DFT results

Calculations on Be2GaPTe2 (Imm2, orthorhombic) (spin-unpolarized) with r2SCAN yield a cell volume per atom of 21.8 Å³/atom.
With derived from the RPA on formation and cohesion (on PBEsol's orbitals), we obtain for NaSi2N3 (Cmc21, orthorhombic) an E_form(RPA) normalised by the number of N atoms of -2.22 eV.
With HSE06, we obtain for Rb3P7 (R3c, rhombohedral) a cell volume per atom of 32.8 Å³/atom.
With an optimally tuned hybrid (PBE-based), we obtain for NaCl-type TlI a SR exact-exchange weight from optimal tuning of 41.1 % and a Wannier spread Ω of the orbital used for tuning of 5.21 Å².
Calculations on ScCo2 (Fd-3m, cubic) with PBE yield a bulk elastic modulus of 142 GPa.
With derived from the RPA on formation and cohesion (on PBEsol's orbitals), we obtain for Mg3Ru4Sb3 (I4/mmm, tetragonal) an E_form(RPA) normalised by the number of Mg atoms of -0.99 eV.
Calculations on Zr2Nb4Al4C9 (R-3m, rhombohedral) (spin-unpolarized) with r2SCAN yield a heat of formation of -0.54 eV atom⁻¹.
Calculations on PuNi3-type GdFe3 with r2SCAN yield a cell volume per atom of 16.0 Å³/atom. Experimentally, it has a volume of 15.70 Å³/atom (diffraction).
With G₀W₀@r²SCAN, we obtain for Cs3PO4 (P21/m, monoclinic) a calculated direct–fundamental quasiparticle gap difference (G₀W₀, electron–hole interaction neglected) of 0.00 eV.
Calculations on Cs2NaGaF6 (Fm-3m, cubic) with PBEsol, quasi-harmonic to first order yield a PBEsol coefficient of linear thermal expansion (CLTE) at 300 K, averaged over the three axes of 34.2 10⁻⁶/K and a mode-averaged Grüneisen parameter at 300 K calculated with the PBEsol functional of 1.73.
Calculations on SrAu2S2 (I41/amd, tetragonal) with HSE06 yield a calculated Eg (direct) of 2.42 eV.
Calculations on Sc2TiAlC4 (Immm) with r2SCAN yield a bulk elastic modulus of 190 GPa.
Calculations on argutite (GeO2) with r2SCAN yield a high-frequency dielectric constant ε∞ (r2SCAN) of 3.99. When GeO2 (P42/mnm) is measured, the electronic permittivity is 4.1 (in the basal plane).
Calculations on Ti2Co4CdSn (R-3m) with PBEsol yield a ρ of 8.77 g/cc and a N(EF) of 0.32 per eV per atom.
Calculations on CaI2 (P-3m1, trigonal) with r²SCAN+rVV10 yield a heat of formation of -1.85 eV atom⁻¹. Experimentally, CaI2 (P-3m1) has a formation enthalpy of -127.8 kcal/mol (CdI2 type, 298 K).
With PBE, we obtain for Na2Fe3F8 (R3m, rhombohedral) a cell volume per atom of 13.2 Å³/atom.
With r2SCAN, we obtain for Tm5CuTl2 (I4/mcm) (remark: 4f moments left out; the magnetic order is undecided) a magnetic moment of 0.13 μ_B/atom.
With r2SCAN, we obtain for CsV2O5 (P21/m, monoclinic) an elastic shear modulus of 19 GPa and a Young's modulus of elasticity of 49 GPa.
With r²SCAN+rVV10, we obtain for CrMnSb (F-43m, cubic) a ρ of 6.36 g/cc, an E_compound − E_competing phases of 73 meV atom⁻¹, a cohesive energy (E_coh) of 3.42 eV atom⁻¹ and a N(EF) of 0.29 per eV per atom.
Calculations on Eu2PI (R-3m, rhombohedral) with PBE yield a site magnetic moment (max.) of 6.76 Bohr magnetons, a volume magnetization μ0M of 1.29 T, an absolute DOS spin polarization at EF of 97 % and a min(E_non-FM) − EFM of 2 meV per magnetic atom.
With PBE, we obtain for LiLaPdPb (F-43m, cubic) a cell volume per atom of 22.1 Å³/atom.
Calculations on NaNi2FeO6 (P-1, triclinic) with r2SCAN yield a ρ of 4.26 g/cc, an E_compound − E_competing phases of 72 meV atom⁻¹ and a cohesive energy (E_coh) of 4.45 eV atom⁻¹.
With r²SCAN+rVV10, we obtain for K4Hf3Sn2S10 (P-1) (remark: the crystal is unstable) an energy change ΔE on losing sulfur as a solid of 0.98 eV per S atom.
With r²SCAN+rVV10, we obtain for Ta2I7Br (Cm) a cell volume per atom of 35.2 Å³/atom.